Calculated properties

* tetragonal Ta2VPd9 [P4/mmm]: r²SCAN computed electronic band gap 0.00 eV
* tetragonal Sr4Sb2Se [I4/mmm]: GGA-PBEsol computed electronic band gap 0.58 eV
* Zn2HgTe3 [P1]: r²SCAN computed electronic band gap 0.51 eV
* rhombohedral RbK4CuAs2 [R-3m]: HLE16 computed electronic band gap 1.50 eV
* rhombohedral C13P2 [R-3m]: r²SCAN-L computed electronic band gap 1.65 eV
* tetragonal Sr2Ti2Sb2OF2 [I4/mmm]: r²SCAN+SOC computed electronic band gap 0.00 eV
* trigonal LaErLi2Si2 [P-3m1]: HISS computed electronic band gap 0.00 eV
* molybdite (MoO3), +2.4% equibiaxial strain in (010): GGA-PBEsol computed electronic band gap 2.20 eV; vs measured: unstrained MoO3 (orthorhombic layered, Pnma): band gap = 3.0 eV
* monoclinic Ag3Cl5 [C2/m]: r²SCAN computed electronic band gap 0.00 eV
* trigonal MgCdTe2 [P-3m1]: HSE (remark: doubtful) computed electronic band gap 0.27 eV
* Y4PtTe3 [Cmmm]: DFT-LDA computed electronic band gap 0.00 eV
* rock-salt ZnO [Fm-3m]: HSE computed electronic band gap 2.54 eV; vs measured: ZnO (phase not stated): band gap = 3.35 eV (bulk, listed as optical band gap)
* C6H8N2O4S [P21/m]: HSE06+D3 computed electronic band gap 4.74 eV
* hexagonal NaTaO2 [P6_3/mmc]: DD-r²SCANH computed electronic band gap 2.56 eV
* tetragonal Ga5AsSb4 [I-4]: r²SCANh computed electronic band gap 0.86 eV; vs measured: GaAs0.2Sb0.8 (alloy, F-43m): band gap = 0.68 eV (polycrystal, 300 K, optical)
* Au2Ag2Ga [C2/c]: HSEsol computed electronic band gap 0.00 eV
* trigonal CoNiV2Sb4 [P-3m1]: vdW-DF3-opt2 computed electronic band gap 0.00 eV
* trigonal SiSe2 [P-3m1], under biaxial strain of +2.25% in the (0001) plane, other dimensions fixed: HSE06+D3 computed electronic band gap 1.25 eV; vs measured: unstrained SiSe2 (phase not stated): band gap = 2.4 eV
* orthorhombic CoPd4In [Cmmm], at the lattice parameters of AuPd4In: vdW-DF-cx computed electronic band gap 0.00 eV
* trigonal WMo5N3 [P3m1]: optB86b-vdW computed electronic band gap 0.00 eV
* Hf3TiS8, sheet, -3% biaxial strain in its plane: GGA-PBEsol computed electronic band gap 0.23 eV
* cubic Kr [Fm-3m], 1.5 GPa: BEEF-vdW computed electronic band gap 7.47 eV; vs measured: Kr (solid, Fm-3m) at ambient pressure: band gap = 11.7 eV
* C2H6Zn [P21/c]: HSE06+D3 computed electronic band gap 5.46 eV
* trigonal SrRuTeO6 [P312], -0.75% equibiaxial strain in (0001): HSE computed electronic band gap 1.89 eV
* tetragonal Mg5Zr4 [I4/mmm], -1% equibiaxial strain in (110): HSE computed electronic band gap 0.00 eV
* orthorhombic BiNbO4 [Cmcm], at the lattice parameters of BiVO4: r²SCAN computed electronic band gap 2.59 eV; vs measured: unstrained BiNbO4 (phase not stated): band gap = 2.6 eV
* cubic TiRuAl2 [F-43m], under biaxial strain of +2.25% in the (111) plane, other dimensions fixed: ωB97X computed electronic band gap 4.31 eV
* rhombohedral In4BAs3Sb2 [R3m], under biaxial strain of +1.5% in the (11-20) plane, other dimensions fixed: PBEsol+D3 computed electronic band gap 0.00 eV
* trigonal Ga3Al3N4As2 [P3m1]: HSE computed electronic band gap 0.00 eV
* tetragonal LaPt2GeSb [P4/nmm]: GGA-PBEsol computed electronic band gap 0.00 eV
* orthorhombic B6NP5 [Pmm2], under biaxial strain of +3% in the (001) plane, other dimensions fixed: r²SCAN computed electronic band gap 1.12 eV
* Sn2SeTe [Cm], -0.5% uniaxial strain along [100]: B3LYP computed electronic band gap 1.24 eV